Computed values

Formula	Space group	System	Functional	Remark	Result	experimental value
BaPb2As2O8	P1	-1% (010) biaxial strain	GLLB-SC	-	hole effective mass (harmonic mean over directions) 1.833 m₀	-
fluorite-type PtGa2	Fm-3m	+1.6% (001) biaxial strain	vdW-DF-cx	without LO-TO splitting	top zone-centre optical mode 175 cm⁻¹	-
ordered Cs0.5Rb0.5Br4	Pc	-	PET-OMat-S (machine-learned potential)	-	Voigt–Reuss–Hill shear modulus 2.24 GPa; VRH Young's modulus 5.76 GPa; ν (Hill average) 0.286; speed of sound (longitudinal, polycrystalline) 1.474 km/s; transverse acoustic velocity v_T in polycrystalline form 0.807 km/s; θ_D from elastic constants 77.45 K	-
Y2NBr3	Ibam	at 4.5 GPa	r²SCAN	-	CBM effective mass 1.04 m₀	-
HfMoN2	P-6m2	at 12 GPa	MACE-MPA-0 (machine-learned potential)	-	mean atomic volume 10.6 Å³ per atom	-
ordered Cd0.5Zn0.5F2	-	two-dimensional structure, uniaxial strain ε_xx = +3.6%, x ∥ shortest lattice vector	PET-OMat-S (machine-learned potential)	-	strain energy 4.400 meV atom⁻¹; 2D uniaxial stress σ (positive in tension) 1.196 N/m	-
ordered CsCl0.5Br0.5	P4mm	-	PBE	-	lowest ω_opt(Γ) (< 0 if imaginary) 11.83 cm⁻¹	-
RuCoNi3Al5	Amm2	+1.5% uniaxial strain along [010]	PBE	-	longest Ni–neighbour distance in the first coordination sphere 2.953 Å; average Poisson strain -0.369 %	-
Fe2Co2PdNi3	Pmm2	-	PW91	-	magnetic moment per atom 1.38 μB per atom	-
OsAgS3	R3c	-2% (0001) biaxial strain	PBE	-	cell length a 6.167 Å; lattice constant c 16.45 Å; calculated density 7.249 g/cm^3; mean nearest-neighbor separation 2.334 Å; minimum first-shell distance around Ag 2.493 Å; longest Ag–neighbour distance in the first coordination sphere 2.574 Å	-
Y2O2Te	I4/mmm	+1% biaxial strain in the (001) plane	HSE06@PBE	-	computed E_gap 1.73 eV	-
silver(II) oxide	I4_1/a	-	PET-OMat-S (machine-learned potential)	-	mean atomic volume 14.0 Å³ per atom	volume 13.31 Å³/atom (diffraction)
PdNi	R-3m	(0001) plane strained biaxially by +1.5%, remaining dimensions unchanged	CHGNet 0.3.0 (machine-learned potential)	-	strain energy 6.890 meV atom⁻¹; ⟨σ_∥⟩ (tension positive) 5.047 GPa	-
Co3Pt3Ni2	Pmm2	-	PET-OMat-S (machine-learned potential)	-	lowest ω_opt(Γ) (< 0 if imaginary) 52.84 cm⁻¹	-
SnGe2S3	Cm	-	PBE	doubtful: it relaxed to a cell whose proportions differ from the given one's by over 8%	computed minimum direct band gap 0.326 eV	-
CaCu2O2	I4_1/amd	strained +1.5% in shear between [110] and [001]	PBE	-	mean nearest-neighbor separation 1.941 Å; minimum first-shell distance around Ca 2.273 Å; longest Ca–neighbour distance in the first coordination sphere 2.273 Å	-
LaY3Co4Si4	P4mm	-	PBE	-	maximum spin magnetic moment on a single atom 0.400 μ_B	-
GdZnTl	P63/mmc	-	r²SCAN	-	magnetic moment per atom 2.50 μB per atom	-
zinc-blende aluminum arsenide	-	+1.6% (110) biaxial strain	CHGNet 0.3.0 (machine-learned potential)	-	strain energy 1.660 meV atom⁻¹; ⟨σ_∥⟩ (tension positive) 0.801 GPa	-
KMoO4	I41/a	-	r²SCAN	doubtful	mean density of states in a window of roughly ±0.4 eV centred on E_F 0.803 states/eV per atom	-
Ga4TeSeS2	P3m1	+0.8% biaxial strain in the (0001) plane	HSE06@PBE	-	computed E_gap 1.05 eV	-
Ag2ZnO2	P2_1/c	-	PBE	-	formation energy from the elements -0.50 eV per atom	-
Zr3CN	R-3	+1.6% uniaxial deformation along [0001]	PBE	-	mean density of states in a window of roughly ±0.2 eV centred on E_F 0.715 states/eV per atom	-
ZB indium arsenide	-	(111) plane strained biaxially by +2.4%, remaining dimensions unchanged	CHGNet 0.3.0 (machine-learned potential)	-	lowest ω_opt(Γ) (< 0 if imaginary) 116.0 cm⁻¹	-